Computed values

We ran HSE06 on NaAlP2 [P212121] and found that its formation energy is -0.53 eV per atom.

When Zn2Au4Y3 [Amm2] is calculated with r2SCAN, the density is 10.51 g/cm³, the energy above competing phases is 9 meV/atom, the cohesive energy is 4.01 eV/atom and the states at Fermi level is 0.58 per eV per atom.

We ran r2SCAN on a neutral vacant oxygen site (VO) in Al4Cu3LaO12 [Im-3] and found that its change of the net moment by a vacancy is 2 μB.

When Zn24S23 [Pm] is calculated with HSE06, the calculated least direct gap is 3.15 eV.

When the PdCs8I6 (100) surface [I4/mmm] is calculated with r2SCAN+rVV10, the surface energy is 0.21 J/m².

We ran r2SCAN on Zn15Hf16GeO48 [R3] and found that its density is 8.34 g/cm³, its energy above competing phases is 96 meV/atom and its cohesive energy is 6.14 eV/atom.

We ran HSE06 on RaBa3Al8O16 [P-31m] and found that its calculated band gap is 5.94 eV.

We ran r2SCAN on beryllium monoxide [Pm-3n] and found that its volume is 8.4 Å³ per atom. In experiments on BeO (P63mc), the volume is 6.90 Å³/atom (diffraction).

We ran the study of adsorption in HSE06 (starting from r2SCAN's structures) on the AuCu (112) surface [I41/amd] and found that its adsorption energy of O by HSE06 is 2.07 eV, its adsorption energy of OH by HSE06 is 0.61 eV and its adsorption energy of O less that of OH by HSE06 is 1.47 eV.

When SrPoO3 [P212121] is calculated with r2SCAN, the density is 6.91 g/cm³, the energy above competing phases is -25 meV/atom and the cohesive energy is 4.47 eV/atom.

When Zr22UCaO24N16 [Pm] is calculated with r2SCANh, the calculated band gap with spin-orbit coupling is 2.52 eV and the energy above competing phases is 30 meV/atom.

When BaCdO [P4/nmm] is calculated with r2SCAN, the volume is 22.0 Å³ per atom.

When the Zn2Ge3O8 (100) surface [P4332] is calculated with r2SCAN (remark: may be polar), the surface energy is 1.76 J/m².

When Ir4Cu4BiBa7O24 [P1] is calculated with r2SCAN+U (remark: the magnetic order is undecided), the largest atomic moment is 1.11 μB, the magnetisation is 0.02 T, the size of the spin polarisation at Fermi level is 50 % and the lead of parallel spins over the best other order is -7 meV per magnetic atom.

We ran r2SCAN on the Ti2Ge3Si (13-1) surface [C2] and found that its surface energy is 1.45 J/m².

We ran r2SCAN on Ni6B5 [C2/c] and found that its volume is 8.1 Å³ per atom.

When the Cu8PbCa7O16 (211) surface [P4/mmm] is calculated with r2SCAN, the surface energy is 1.18 J/m².

We ran HSE06 on monazite-type neodymium orthovanadate (remark: 4f levels left out) and found that its calculated least direct gap is 5.16 eV and its calculated band gap with spin-orbit coupling is 5.07 eV. When NdVO4 (P21/c) is measured, the optical gap is 3.26 eV (monazite, 298 K, metastable, recovered after decompression from 12 GPa, optical absorption) and the optical gap is 3.26 eV (monazite, 298 K, metastable phase recovered after pressure release, UV-vis absorption).

We ran HSE06 on HgCaO2 [R-3m] and found that its volume is 17.5 Å³ per atom.

When the Pd3Ni3Hf2 (0001) surface [P3m1] (slab: large) is calculated with the study of adsorption in BEEF-vdW (on RPBE's structures), the spread of the adsorption energy of C over BEEF-vdW's ensemble is 0.47 eV, the spread of the adsorption energy of O over BEEF-vdW's ensemble is 0.17 eV and the spread of the adsorption energy of C less that of O over BEEF-vdW's ensemble is 0.56 eV.

We ran HSE06 on Ti5Li11O16 [P-1] and found that its calculated least direct gap is 4.12 eV.

We ran r2SCAN on the Mn3N (010) surface [Cmcm] and found that its work function is 3.79 eV.

We ran a search for hops corrected in HSE06 (with a learned potential, which alone relaxed some or all structures) on TlPbCl3 [Pnma] (ion: Cl, by: vacancy, directions: 3) and found that its migration barrier for Cl by vacancies in all three directions, by HSE06 is 0.19 eV.

When Cu2Ti3O8 [C2/m] is calculated with r2SCAN+U, the bulk modulus is 143 GPa.

We ran G0W0 from r2SCAN (with r2SCAN's spin-orbit coupling added) on AlGaSc2Te6 [Cm] and found that its calculated least direct gap by G0W0 with spin-orbit coupling is 1.02 eV and its calculated excess of the least direct gap over the band gap by G0W0 with spin-orbit coupling is 0.02 eV.

We ran r2SCAN+rVV10 on W5TiNaSi12N24 [Pmm2] and found that its formation energy is -1.18 eV per atom.

When an interstitial helium atom (He_i) in Al2AgNaO4 [Pc] is calculated with r2SCAN, the change of the cell's net moment with one He atom added is 0.00 μB.

When the AlLu3N (100) surface [Pm-3m] is calculated with r2SCAN, the surface energy is 1.33 J/m².

We ran r2SCAN on the NbTa (212) surface [P4/nmm] and found that its work function is 3.90 eV.

When TaIn2ScO6 [P312] is calculated with r2SCAN, the volume is 16.8 Å³ per atom.

When Ga3Fe9Ti4 [Pm-3m] is calculated with r2SCAN, the calculated band gap is 0.00 eV.

When ZrCaTeO6 [P312] is calculated with r2SCAN, the magnetic moment is 0.00 μB per atom.